First-principles data

Calculations on Ga2AlAs2Sb (I-4m2) with PET-MAD-S 1.6 (machine-learned potential) yield a compression modulus of 62 GPa.
Calculations on antiperovskite Fe3AlC with r²SCAN yield a net spin moment of 0.97 μB/atom.
In the lab, BaZr0.5Sn0.5O3 (alloy, Pm-3m) shows a band gap of 4.2 eV (UV-vis diffuse reflectance at room temperature). With HSE, we obtain for Ba2ZrSnO6 (Fm-3m) a calculated electronic band gap of 5.83 eV.
Calculations on delta′-NbN (P63/mmc) (started as P63/mmc) with LDA yield a N(E) within ~0.2 eV of EF of 0.210 states/eV per atom and an average vF of 4.424 10⁵ m/s.
Calculations on barium hydride iodide (P4/nmm) (applied [100]–[001] shear of +2.25%) with LDA yield an effective mass of electrons of 0.45 m_e.
Calculations on Pb3Sb (Pmmm) with GGA-PBEsol yield a compression modulus of 51 GPa.
Calculations on Pb2ZrTiO6 (Amm2) with LDA yield an effective mass of electrons of 0.31 m_e.
With PET-OMat-S (machine-learned potential), we obtain for Sc2CoSiN4 (P-6m2) an average volume per atom of 11.5 A^3/atom.
Calculations on Y2InN3 (P-3m1) with GGA-PBE yield an effective mass of electrons of 0.43 m_e.
With GGA-PBE, we obtain for GeGa2S4 (I-4m2) (remark: doubtful: it includes the strain energy of another functional's geometry) a ΔHf of -0.33 eV per atom.
Calculations on Ge3Si3N8 (R3) (applied [0001]–[11-20] shear of +4.5%) with GGA-PBEsol yield an effective mass of electrons of 0.36 m_e.
With GGA-PBEsol, we obtain for a 2D slab of molybdenum disulphide (biaxial in-plane strain ε = -0.5%) a work function of 5.71 eV.
Calculations on Cd2Sn4S3Se3 (P2/m) with MACE-MPA-0 (machine-learned potential) yield a ΔHf of -0.44 eV per atom.
Calculations on WNi2Al (Fm-3m) with EAM (force field) yield a GH of 48.48 GPa, a Young's modulus (Voigt–Reuss–Hill average) of 131.4 GPa, an elastic constant C11 of 183.0 GPa, an elastic constant C12 of 135.6 GPa, an elastic constant C44 of 78.02 GPa and a VRH Poisson's ratio of 0.355.
With WC, we obtain for HfSiC2 (P3m1) (remark: doubtful: it includes the strain energy of another functional's geometry) a ΔHf of -0.04 eV per atom.
Calculations on Ag2TaNbO6 (R3) (under biaxial strain of +3% in the (0001) plane, other dimensions fixed) with HSE yield a calculated electronic band gap of 3.70 eV.
With GGA-PBE, we obtain for CaBaZr2O6 (Amm2) an average volume per atom of 14.7 A^3/atom.
Calculations on Mn2FePdNi12 (Pmmm) with PET-OMat-S (machine-learned potential) yield a GH of 86.00 GPa and a Young's modulus (Voigt–Reuss–Hill average) of 222.4 GPa.
Calculations on a 2D slab of Ga2TeSe with r²SCAN (remark: doubtful) yield an electron affinity of 4.04 eV.
Calculations on L10 PtPd with r²SCAN yield a N(E) within ~0.2 eV of EF of 1.782 states/eV per atom and an average vF of 3.345 10⁵ m/s.
Calculations on cubic CsPbCl3 (Pm-3m) with GGA-PBEsol yield a calculated electronic band gap of 1.84 eV.
As measured, unstrained SiO2 (P42/mnm) has an optical gap of 8.75 eV (single crystal, 290 K, optical absorption threshold). With GGA-PBE, we obtain for silicon dioxide (P1) (biaxial ε∥ = -1.2%, (001) plane) a calculated minimum vertical band gap of 6.483 eV.
With GGA-PBEsol, we obtain for In2AlAs3 (P3m1) a ΔHf of -0.25 eV per atom.
Calculations on Pt3Zn3Sn2 (Pm) ([010] axis strained uniaxially by +1.6%) with SevenNet-0 (machine-learned potential) yield an E(ε) − E(0) of 0.669 meV atom⁻¹ and a stress along the uniaxial loading direction (positive for tension) of 0.724 GPa.
With GGA-PBE, we obtain for BaAl2PbO6 (R32) a length of lattice vector a of 5.463 Å, a lattice parameter c of 13.58 Å, a theoretical density of 7.019 g/cc, an average distance from each atom to its closest neighbor of 2.045 Å, a shortest Pb–X distance (X in the first shell) of 2.233 Å and a longest Pb bond length in the first coordination shell of 2.233 Å.
As measured, CdMg (Pmma) has a volume of 21.31 Å³/atom (diffraction). With PET-OMat-S (machine-learned potential), we obtain for CdMg (Pm-3m) an average volume per atom of 21.7 A^3/atom.
With r2SCAN+D3(BJ), we obtain for CuAu-ordered AlGaN2 (P-4m2) (biaxial ε∥ = +2%, (001) plane) a minimum optical phonon frequency ω_min at the Γ point (imaginary modes negative) of 269.3 cm⁻¹.
With GGA-PBE, we obtain for Fe6VSi4 (R-3m) a calculated gap between occupied and unoccupied bands at the sampled k-points (may overestimate the band gap, reported as 0 below 0.1 eV) of 0.00 eV.
Calculations on HfSn3O6 (P4/mmm) with MACE-MPA-0 (machine-learned potential) yield an average volume per atom of 13.9 A^3/atom.
Calculations on RuH3 (R-3c) with GGA-PBE yield a length of lattice vector a of 4.360 Å, a lattice parameter c of 9.445 Å, a theoretical density of 6.669 g/cc and an average distance from each atom to its closest neighbor of 1.744 Å.
Calculations on MoWSSe3 (P3m1) ([0001] axis strained uniaxially by -3%) with GW (G₀W₀@PBE) (remark: doubtful) yield a calculated electronic band gap of 1.10 eV.
With GGA-PBEsol, we obtain for CdHgTe2 (P3m1) (remark: doubtful) an elastic constant C44 of 10.47 GPa, a VRH Poisson's ratio of 0.361, a longitudinal sound velocity vl (polycrystalline) of 2.919 km s⁻¹, a transverse elastic wave velocity in the polycrystal of 1.360 km s⁻¹ and a Debye temperature from elastic constants of 140.4 K.